Calculated properties

crystal & space group & functional & remark & volume per atom [A^3/atom] & experiment \\
\hline
AuCuIn8 & C222 & PBE & - & 24.8 & - \\
trigonal Zn$_6$P$_3$BrCl$_2$ & #157 & r²SCAN+D4+SOC & - & 22.6 & - \\
monoclinic Sn$_4$S$_5$Te$_2$Se & #8 & MACE-MPA-0 (machine-learned potential) & - & 27.1 & - \\
CuPt-ordered Ga$_2$PAs & - & PBE & - & 22.5 & - \\
triclinic Mg$_3$ZnSi$_4$N$_8$ & #1 & PBEsol & - & 10.6 & - \\
TiW2 & Cmmm & r²SCAN & - & 15.9 & - \\
orthorhombic SnPb$_3$SSe$_2$Te & #47 & LAK & - & 31.5 & - \\
tetragonal SnGeO$_4$ & #109 & PBEsol & - & 10.8 & - \\
monoclinic K$_2$Cd$_2$O$_3$ & #14 & MACE-MPA-0 (machine-learned potential) & - & 19.3 & volume = 18.24 Å³/atom (diffraction) \\
monoclinic TaNb$_2$CN$_2$ & #6 & PET-OMAD-S (machine-learned potential) & - & 11.5 & - \\
TaNbC2 & P4/mmm & PBE & - & 11.2 & - \\
chalcopyrite cadmium tin diarsenide & #122 & PBE & - & 29.4 & - \\
monoclinic BaSrSbVO$_6$ & #6 & PBE & - & 17.5 & - \\
monoclinic Ge$_2$N$_2$O & #9 & PBEsol & - & 13.3 & Ge2N2O (Cmc21): volume = 13.68 Å³/atom (diffraction) \\
tetragonal bismuth oxyselenide & #139 & PBE & - & 19.1 & volume = 18.49 Å³/atom (diffraction) \\
chalcopyrite cadmium germanium diarsenide & - & PET-OMat-S (machine-learned potential) & - & 26.4 & - \\
tetragonal silicon(IV) sulfide & - & WC & - & 21.6 & volume = 21.34 Å³/atom (diffraction) \\
monoclinic W$_3$MoSe$_4$S$_4$ & #6 & PBE+D3(BJ) & - & 18.6 & - \\
tetragonal NaCuSe & #129 & PBEsol & - & 18.5 & volume = 19.11 Å³/atom (diffraction) \\
cubic CaCd$_3$F$_8$ & #221 & PBE & - & 13.8 & - \\
cubic zirconium monogermanide & #225 & PET-OMat-S (machine-learned potential) & - & 20.6 & - \\
trigonal MgCdZn$_4$O$_6$ & #156 & PBE & - & 13.1 & - \\
tetragonal CsK$_3$Ta$_2$Cl$_{12}$ & #115 & PBE & - & 29.7 & - \\
tetragonal Sn$_2$Pb$_2$Se$_3$S & #139 & PET-OMAD-S (machine-learned potential) & - & 26.7 & - \\
hexagonal ZrWC$_2$ & #187 & PBEsol & - & 11.2 & - \\
orthorhombic BAlNP & #26 & PET-OMAD-S (machine-learned potential) & - & 11.5 & - \\
LiSc2Ga2 & P4/mbm & PBE & - & 19.5 & - \\
CSi11 & C2 & LDA & doubtful: it relaxed to a cell whose proportions differ from the given one's by over 8% & 17.8 & - \\
monoclinic GaAl$_5$P$_2$As$_4$ & #8 & PBE & - & 22.6 & - \\
orthorhombic PtPdGeSi & #31 & PBE & - & 15.9 & - \\
monoclinic CdGeS$_2$ & #6 & PBE & - & 21.1 & - \\
InGa3Se4 & Cm & r²SCAN+D3(BJ) & - & 25.8 & - \\